DFT results

At the r²SCAN level, SnTaCa₂O₆ (space group R3) shows a volume of 13.4 Å³ per atom.

At the BEEF-vdW level, Ta₈SeS₃ (space group I4mm) (under an applied pressure of 3 GPa) shows a volume of 17.6 Å³ per atom.

At the BEEF-vdW level, V₂WTiC₄ (space group C2/m) shows a volume of 9.7 Å³ per atom.

According to MACE-MPA-0 (machine-learned potential), SmNiO3 (space group Pm-3m) (started as P4/mmm) has a volume of 11.1 Å³ per atom. Experimentally, SmNiO3 (Pnma) has a volume of 10.96 Å³/atom (diffraction).

According to PET-MAD-S 1.6 (machine-learned potential), CdTl₂MgF₆ (space group P4/mmm) (under an applied pressure of 6 GPa) has a volume of 14.3 Å³ per atom.

At the MEAM (force field) level, Al₂Fe₇ (space group P-3m1) shows a volume of 12.0 Å³ per atom.

According to PET-MAD-S 1.6 (machine-learned potential), MoW₃O₁₂ (space group Pmmm) has a volume of 13.7 Å³ per atom.

According to PET-OMat-S (machine-learned potential), Ca₂LiNaI₆ (space group R3) has a volume of 38.5 Å³ per atom.